1. PbReF6 (R-3m): PBEsol net spin moment 0.38 μB/atom
2. distrontium iridium tetroxide (Sr2IrO4) (P4/mmm): HLE16 net spin moment 0.00 μB/atom; vs expt.: Sr2IrO4 (I41/acd): saturation moment per atom = 0.02 μB (weak ferromagnetic net moment from canted spins)
3. Hf2CrMn3 (R-3m): MS0 (remark: doubtful) net spin moment 0.52 μB/atom
4. IrCoAl2 (P4/mmm), biaxially strained by +3% in the (001) plane: SCAN net spin moment 0.11 μB/atom
5. VPt2Se3Te3 (P3m1): rev-vdW-DF2 net spin moment 0.17 μB/atom
6. Fe3Ge2 (R-3m), ↑↑↓: PBEsol (remark: doubtful) net spin moment 0.01 μB/atom; vs expt.: Fe1.5Ge (alloy, Ni2In type, P63/mmc): saturation moment per atom = 0.84 μB
7. FeNi2Se4 (C2/m), spins up-up-down: r²SCAN net spin moment 0.01 μB/atom
8. Mn2FeNi3 (P4/mmm): mBEEF net spin moment 1.93 μB/atom
9. FeCo2Ni (I-4m2): r²SCAN net spin moment 1.75 μB/atom
10. Cr7Ga3 (C2/m), [010] axis strained uniaxially by +3%: PBEsol (remark: doubtful) net spin moment 0.26 μB/atom
11. UPTe (I4/mmm): PBEsol+SOC (remark: doubtful) net spin moment 0.34 μB/atom; vs expt.: saturation moment per atom = 0.4567 μB (5 K, spontaneous moment from easy-axis magnetisation)
12. Fe2AlB2 (Cmmm), +2.4% uniaxial strain along [100]: SCAN net spin moment 0.59 μB/atom; vs expt.: unstrained Fe2AlB2 (orthorhombic Fe2AlB2 type, Cmmm): saturation moment per atom = 0.5 μB (powder, SQUID magnetometry)